Computed values

Q: What does PET-OMat-S (machine-learned potential) give for YAgSn2S4 (P2/m) (-1% uniaxial strain along [001])?
A: The average volume per atom is 23.3 A^3/atom.

Q: What does AM05 give for rhombohedral Sc2S3 (scandium(III) sulfide) (R-3) (at 1.5 GPa)?
A: The average volume per atom is 20.8 A^3/atom.

Task: estimate the DFT-PBEsol result for MgLaCu2 (Fm-3m).
Answer: average volume per atom 19.6 A^3/atom

Task: estimate the HSEsol result for BaPdZnIn (R3m).
Answer: average volume per atom 26.3 A^3/atom

Task: estimate the DFT-PBEsol result for rhombohedral HgGa4Sb4S (R3m).
Answer: average volume per atom 27.9 A^3/atom

Q: What does r²SCAN+rVV10 give for monoclinic CuNiGe3O8 (Cm)?
A: The average volume per atom is 10.1 A^3/atom.

Q: What does WC give for cubic Mg3GeO (Pm-3m)?
A: The average volume per atom is 15.0 A^3/atom.

Task: estimate the DFT-HSE06 result for Pt3Rh (Pm-3m) (at 2 GPa).
Answer: average volume per atom 14.6 A^3/atom

Task: estimate the BLYP result for Mg5PdSn (P4/mmm).
Answer: average volume per atom 22.4 A^3/atom

Task: estimate the DFT-PBEsol result for monoclinic Ta3MoW2B6 (C2).
Answer: average volume per atom 10.6 A^3/atom

Task: estimate the DFT-PBEsol result for monoclinic CdSe (cadmium selenide) (P2_1/m) (at 1.5 GPa).
Answer: average volume per atom 26.9 A^3/atom
Experiment gives CdSe (P63mc) at ambient pressure a volume of 28.05 Å³/atom (diffraction).

Q: What does SCAN+rVV10 give for rhombohedral CdInSbTe (R3m)?
A: The average volume per atom is 34.4 A^3/atom.